formula & symmetry & functional & volume [A^3/atom] & experiment \\
\hline
ErNbN$_{2}$ & Pnma & r2SCAN & 12 & - \\
CoO2H & R-3m & r2SCAN & 8 & CoO2H (P63/mmc): volume 7.77 Å³/atom (diffraction) \\
1T-platinum disulfide & - & r²SCAN+rVV10 & 19 & volume 18.26 Å³/atom (diffraction) \\
La$_{2}$AuSb$_{4}$ & P$\bar{4}$m2 & r²SCAN+rVV10 & 29 & - \\
Ru$_{5}$ZnSi$_{4}$ & R$\bar{3}$m & r2SCAN & 12 & - \\
Bi$_{2}$MgTe$_{4}$ & R$\bar{3}$m & r2SCAN & 34 & - \\
Nd4PdO7 & P-1 & r2SCAN & 15 & - \\
Ti$_{5}$NbRh$_{6}$ & Immm & r2SCAN & 15 & - \\